compound, symmetry, system, theory, remark, result, experiment
Fe₃Si (triiron silicide), P4/mmm, -, SCAN+rVV10, -, density of states within about 0.4 eV of the Fermi level 0.637 states/eV per atom; spin polarisation near the Fermi level 39.65 %; largest spin moment on one atom 2.602 μB, "Fe3Si (DO3 ordered, Fm-3m): ordered moment 1.35 μB (for Fe, polarized neutron diffraction)"
In₂CuLa, Cmcm, -, rMS-RPBEl, doubtful: it includes the strain energy of another functional's geometry, formation energy -0.42 eV per atom, -
post-perovskite magnesium metagermanate, -, "Mn dopant on a Mg site, 1 in 6", r²SCAN, -, substitution energy 2.20 eV, -
Ag₄Au₇Pd, P1̄, -, r²SCAN, -, lattice constant a 4.993 Å; lattice constant b 5.826 Å; lattice constant c 7.626 Å, -
Hg₃STe₂, Cmc2₁, "(010)-oriented surface, 3.8 Å film", r²SCAN, -, ionization energy 5.34 eV, -
HfPbTl₂S₄, C2/c, -, sX-LDA, -, calculated widest gap near the Fermi level 1.058 eV; calculated gap between filled and empty levels 1.058 eV, -
stannite SnZnAg₂Te₄, -, "Cd dopant on a Zn site, 1 in 4", PBEsol, -, substitution energy 0.00 eV, -
IrCrTi₂, Fm3̄m, "(110)-oriented surface, 8.6 Å film", r²SCAN+rVV10, -, magnetic moment 0.54 μB per atom, -
InP (indium phosphide), P4₂/mnm, -, HISS, -, calculated smallest direct gap 1.883 eV, InP (F-43m): band gap 1.34 eV (298 K)
Pb₂SeTe, Pmmn, "(100)-oriented surface, 17.7 Å film", TASK, -, calculated smallest direct gap 1.487 eV, "bulk PbSe0.5Te0.5 (alloy, Fm-3m): band gap 0.3 eV (300 K, optical gap)"
Nb₃TiCN₃, R3m, "(112̄0)-oriented surface, 7.7 Å film", r²SCAN+SOC, -, calculated band gap 0.00 eV, -
Ge₇S₂Se₃Te₂, Cm, "neutral S on the Te site (site 2 of 2), 42-atom cell, from the pure elements", PBEsol, -, formation energy -0.28 eV, -
Ti₂ZrHf₂S₁₀, P3m1, "Br dopant on a S site (site 8 of 10), 1 in 30", r²SCAN+rVV10, -, substitution energy 0.35 eV, -
TaSmNaKO₅, P4/nmm, "(100)-oriented surface, 5.7 Å film", PBEsol, -, mean distance to the nearest neighbour 2.075 Å; distance between the film's outermost nuclei 4.590 Å; shortest distance between two atoms 1.837 Å, -
Al₂NiSr, R3̄m, "(112̄0)-oriented surface, 8.3 Å film", PBEsol, -, surface energy 1.19 J/m², -
Sn₂Cu₂Mg₂Sr, R3̄m, "(101̄1)-oriented surface, 11.5 Å film", r²SCAN+rVV10, -, density of states within about 0.2 eV of the Fermi level 0.329 states/eV per atom, -
Au₇PdRh, Imm2, -, MACE-MPA-0 (machine-learned potential), -, bulk modulus 145 GPa, -
CrNa₃O₄, -, "(100) thin film, about 10 Å thick (on the ordered crystal's own axes), with Se for the outermost O", r²SCAN, -, largest spin moment on one atom 1.179 μB, -
Al₂TeS, P4/mmm, -, r²SCAN, -, density 4.135 g/cm³; mean distance to the nearest neighbour 2.765 Å; mean distance from Te to its 6 nearest neighbours 2.778 Å; mean distance from S to its 6 nearest neighbours 2.778 Å, -
AgNCO, P2₁/m, -, r²SCAN+D3(BJ), -, median energy of the optical transitions 5.594 eV, -
GaZn₃Sr, I4mm, "Al dopant on a Ga site, 1 in 5", PBEsol, -, substitution energy 0.42 eV, -
Hf4TiS10, P-3m1, "Nb substituting for Ti, 1 in 4", HSE06+D3(BJ), doubtful, calculated widest gap near the Fermi level 0.544 eV; net spin moment of the cell 1 μB; largest spin moment on one atom 0.480 μB, -
KRuO3, P21/c, "(010) surface, 8.2 Å film", r²SCAN, -, largest spin moment on one atom 0.472 μB, -
Mg5S3Se2, Immm, -, HSE06, -, formation energy -1.51 eV per atom, -